Computed values

TaMoS₃Se (P3m1, no. 156) was studied in RPBE, where its density of states N(E) averaged over approximately EF ± 0.2 eV equals 0.419 states/eV per atom.
Within PBEsol, body-centered cubic molybdenum is found to have a density of states N(E) averaged over approximately EF ± 0.2 eV of 0.622 states/eV per atom, a Fermi velocity averaged over the Fermi surface of 7.924 10⁵ m/s, a Voigt–Reuss–Hill shear modulus of 125.5 GPa, a Young's modulus (Voigt–Reuss–Hill average) of 327.6 GPa, a C11 of 494.8 GPa and a C12 of 173.4 GPa. Experiment gives it a shear modulus of 126 GPa (polycrystal, 293 K), a Young's modulus of 324 GPa (bcc, 298 K), a C11 of 460 GPa (bcc) and a C12 of 163 GPa (body-centered cubic, quoted earlier experiment).
Cr3MnGaIn (P4mm) was studied in PBE, where its density of states N(E) averaged over approximately EF ± 0.2 eV equals 0.871 states/eV per atom.
CuTaS₃ (Amm2, no. 38) was studied in LDA, where its density of states N(E) averaged over approximately EF ± 0.2 eV equals 0.411 states/eV per atom.
HfNbO₄ (P4̄m2, no. 115) (uniaxial strain ∥ [100]: -4.5%) was studied in PBEsol, where its density of states N(E) averaged over approximately EF ± 0.2 eV equals 0.679 states/eV per atom, its total energy per atom referenced to zero strain equals 20.41 meV/atom and its applied uniaxial stress (σ > 0 for tension) equals -12.56 GPa.
Within rev-vdW-DF2, CdGe₂SnO₅ (P3m1, no. 156) (using the MgGe₂SnO₅ cell parameters) is found to have a density of states N(E) averaged over approximately EF ± 0.2 eV of 0.120 states/eV per atom.
Within rev-vdW-DF2, NbWSe₂Te₂ (P6̄m2, no. 187) (-1.5% axial strain along [112̄0] at fixed cross-section) is found to have a density of states N(E) averaged over approximately EF ± 0.2 eV of 0.599 states/eV per atom, a total energy per atom referenced to zero strain of 2.546 meV/atom and an applied uniaxial stress (σ > 0 for tension) of -2.120 GPa.
VMoSe2Te2 (P3m1) was studied in vdW-DF-cx, where its density of states N(E) averaged over approximately EF ± 0.2 eV equals 0.256 states/eV per atom, its spin polarisation in the vicinity of the Fermi level equals -41.16 % and its largest local magnetic moment (spin contribution) equals 0.938 μB.
cubic zirconium mononitride was studied in PBEsol, where its density of states N(E) averaged over approximately EF ± 0.2 eV equals 0.335 states/eV per atom and its Fermi velocity averaged over the Fermi surface equals 10.17 10⁵ m/s.
Within PBEsol, a two-dimensional crystal of HfTaS₂Te₂ is found to have a density of states N(E) averaged over approximately EF ± 0.2 eV of 0.512 states/eV per atom.
HfTi2 (C2/m) was studied in PBE, where its density of states N(E) averaged over approximately EF ± 0.2 eV equals 1.101 states/eV per atom.
Hf2Ti2VN5 (C2/m) (-1% biaxial strain in the (001) plane) was studied in r2SCAN, where its density of states N(E) averaged over approximately EF ± 0.2 eV equals 0.333 states/eV per atom, its total energy per atom referenced to zero strain equals 4.050 meV/atom and its mean in-plane stress σ∥ (positive = tensile) equals -6.179 GPa.
Within PBE, CoNi₄Al₅ (P4/mmm, no. 123) is found to have a density of states N(E) averaged over approximately EF ± 0.2 eV of 0.479 states/eV per atom.
Zr2NbN3 (P-3m1) was studied in AM05, where its density of states N(E) averaged over approximately EF ± 0.2 eV equals 0.364 states/eV per atom.
Mo₂Co (Fm3̄m, no. 225) was studied in PBEsol, where its density of states N(E) averaged over approximately EF ± 0.2 eV equals 1.300 states/eV per atom.
IrCo (R3̄m, no. 166) was studied in PBEsol (remark: not the ground state; doubtful), where its density of states N(E) averaged over approximately EF ± 0.2 eV equals 1.382 states/eV per atom.